HfSi3O8 (space group C2/m) by SevenNet-0 (machine-learned potential) → volume per atom 9.1 Å^3/atom
Mo3Fe3AlGe (space group No. 6), +2.4% biaxial strain in the (010) plane by PET-OMat-S (machine-learned potential) → volume per atom 14.3 Å^3/atom
CsRb2MnF6 (space group No. 2) by PBE+U → volume per atom 20.9 Å^3/atom
HfZrGe2O8 (space group No. 82), +0.75% biaxial strain in the (100) plane by DFT-PBEsol → volume per atom 10.4 Å^3/atom
alpha-Zn3P2, +2% biaxial strain in the (100) plane by DFT-PBEsol → volume per atom 18.4 Å^3/atom [experiment: unstrained Zn3P2 (P42/nmc): volume = 18.59 Å³/atom (diffraction)]
hcp Pt (space group P63/mmc) by DFT-PBE → volume per atom 15.8 Å^3/atom [experiment: Pt (Fm-3m): volume = 15.08 Å³/atom (diffraction)]
MgNb2Se6 (space group P42/mnm) by PET-OMat-S (machine-learned potential) → volume per atom 25.0 Å^3/atom
Ge3Si (space group No. 156), -0.5% uniaxial strain along [0001] by DFT (LDA) → volume per atom 21.1 Å^3/atom
W2MoS4Se2 (space group No. 156), -1% uniaxial strain along [0001] by PET-OMat-S+D3(BJ) (machine-learned potential) → volume per atom 18.2 Å^3/atom
Au3In (space group Fm-3m) by DFT-PBEsol → volume per atom 18.0 Å^3/atom [experiment: Au3In (Pmmn): volume = 17.98 Å³/atom (diffraction)]
NaCl, +1.5% uniaxial strain along [111] by PET-OMat-S (machine-learned potential) → volume per atom 23.3 Å^3/atom [experiment: unstrained NaCl (Fm-3m): volume = 22.43 Å³/atom (diffraction)]
K4SrSe2F2 (space group No. 123), +2.4% uniaxial strain along [001] by SevenNet-l3i5+D3(BJ) (machine-learned potential) → volume per atom 39.3 Å^3/atom
Al8P5As3 (space group No. 6) by SevenNet-l3i5 (machine-learned potential) → volume per atom 21.7 Å^3/atom
InAl5P6 (space group No. 156) by DFT-PBE → volume per atom 21.8 Å^3/atom
ZrTaTi2Si4 (space group No. 47), -2.4% biaxial strain in the (100) plane by PET-OMAD-S (machine-learned potential) → volume per atom 15.0 Å^3/atom
layered LiMoO2 (space group No. 166) by DFT-PBEsol → volume per atom 8.8 Å^3/atom
Hg2AsBr (space group R3m) by PBE+D3(BJ) → volume per atom 32.0 Å^3/atom
HfTi3O8 (space group No. 8), -1.5% biaxial strain in the (100) plane by DFT-PBE → volume per atom 12.6 Å^3/atom
Zr3Si3N8 (space group R3), -1.2% biaxial strain in the (0001) plane by DFT-r2SCAN → volume per atom 11.6 Å^3/atom
HfZrTi2Se8 (space group No. 21) by DFT-PBEsol → volume per atom 23.4 Å^3/atom
NaCl-type SnTe by DFT (LDA) → volume per atom 30.5 Å^3/atom [experiment: volume = 31.11 Å³/atom (diffraction)]
GeSiO4 (space group P21/c) by DFT-PBEsol → volume per atom 8.6 Å^3/atom
ZrTi4Nb3N8 (space group R3m) by PET-OMAD-S (machine-learned potential) → volume per atom 10.1 Å^3/atom
MgZn2O3 (space group P3m1), -2% uniaxial strain along [1-100] by DFT-PBEsol → volume per atom 11.8 Å^3/atom